DFT results

Crystal, Symmetry, System, Theory, Remark, Result, experiment
TaTiAlMo5, No. 107, -, PET-OMat-S (machine-learned potential), -, formation energy from the elements -0.07 eV/atom, -
RuFeIr4, No. 47, -, DFT-LDA, -, magnetic moment per atom 0.23 μB per atom, -
Mn8O, No. 225, -, DFT-LDA, doubtful: the cell isn't fully relaxed, formation energy from the elements -0.33 eV/atom, -
YAl5As5Se, No. 1, -, PET-OMat-S (machine-learned potential), -, lowest optical-branch frequency at the BZ center (negative for an imaginary mode) 58.67 cm^-1, -
Fr3CuAg2Bi2, No. 12, "33% unlike-species pairs, C2/m ordering", PET-MAD-S 1.6 (machine-learned potential), -, volume per atom 39.1 Å³/atom, -
CrSb3Se6S2, No. 12, -, HSE, -, magnetic moment per atom 0.22 μB per atom, -
AgC4As3, No. 46, -, r²SCAN+D3(BJ), -, volume per atom 17.3 Å³/atom, -
Pt5Pd2Zn, No. 139, under biaxial strain of +2.4% in the (100) plane, r²SCAN, -, volume per atom 15.2 Å³/atom, -
Ta6V2Pd, No. 71, +0.5% uniaxial deformation along [010], SevenNet-0 (machine-learned potential), doubtful: it relaxed to a cell whose proportions differ from the given one's by over 8%, E_strained − E_unstrained 0.084 meV atom⁻¹; uniaxial normal stress (compression negative) 0.327 GPa, -
Na5AgAs2S8, No. 6, -1.5% uniaxial deformation along [010], HSE, -, calculated bandgap 2.92 eV, -
ZrTi2VC4, No. 12, under biaxial strain of -1.2% in the (001) plane, r²SCAN, -, volume per atom 10.4 Å³/atom, -
SnO2, I4/m, -, GGA-PBEsol, -, volume per atom 15.2 Å³/atom, SnO2 (P42/mnm): volume 11.92 Å³/atom (diffraction)
PtAuS2, P2/m, -, GGA-PBEsol, -, formation energy from the elements -0.22 eV/atom, -
Mn2SiGe, No. 4, under biaxial strain of -0.8% in the (001) plane, HSE, -, magnetic moment per atom 1.18 μB per atom, "unstrained MnSi0.5Ge0.5 (alloy, B20 cubic chiral, P213): saturation moment per atom 0.5 μB (high-field magnetization)"
CrPt6Cu, No. 225, -, MGGAC, -, calculated bandgap 0.00 eV, -
XeBr4, No. 87, 4 GPa, r²SCAN+D3(BJ), -, calculated density 4.957 g/cm³; average nearest-neighbor distance 2.547 Å; d_avg (Br site to first-shell neighbours) 2.336 Å, -
zirconium molybdate, No. 164, -1% uniaxial deformation along [11-20], rev-vdW-DF2, doubtful, reciprocal of the direction-averaged inverse hole effective mass 2.915 mₑ, -
TiCo2Al5, No. 10, -, DFT-LDA, -, formation energy from the elements -0.23 eV/atom, -
Cd3SbCl3, No. 221, -, GGA-PBEsol, -, volume per atom 25.4 Å³/atom, -
CoCuAl3, I4mm, -, WC, -, average DOS within approximately ±0.2 eV of the Fermi level 0.409 states/eV per atom, -
BaNbS3, No. 221, under biaxial strain of +0.5% in the (001) plane, MS-PBEl, -, volume per atom 23.6 Å³/atom, -
AlGaTe2, No. 8, -, HSE06+D3, -, calculated Eg^dir 1.865 eV; reciprocal of the direction-averaged inverse hole effective mass 0.327 mₑ, -
Y5P, R-3m, -, SevenNet-l3i5 (machine-learned potential), -, volume per atom 30.0 Å³/atom, -
Fe4CoGa5, No. 123, -, rMS-RPBEl, -, magnetic moment per atom 0.22 μB per atom, -
TaMoCo, P3m1, -, r²SCAN, -, volume per atom 15.2 Å³/atom, -
calcium orthostannate, No. 139, 16 GPa, rigid-ion Morse (force field), -, volume per atom 12.4 Å³/atom, Ca2SnO4 (Pbam) at ambient pressure: volume 13.02 Å³/atom (diffraction)
CaAuZn2Ga, No. 107, in the unit cell of SrAuZn2Ga, r²SCAN, -, average DOS within approximately ±0.2 eV of the Fermi level 0.447 states/eV per atom, -
TiBi, No. 221, -, GGA-PBEsol, -, calculated bandgap 0.00 eV, -
MgScSi6, No. 123, -, GGA-PBEsol, -, average DOS within approximately ±0.2 eV of the Fermi level 0.358 states/eV per atom, -
C18H4I4N4S4, P-1, at 2 GPa, rVV10, doubtful: the cell isn't fully relaxed, volume per atom 14.2 Å³/atom, -
Sc3CrN, Pm-3m, -, GGA-PBEsol, not the ground state, formation energy from the elements -0.58 eV/atom, -
chalcopyrite copper aluminum ditelluride, -, -, GGA-PBEsol, -, electron band mass 0.10 mₑ, -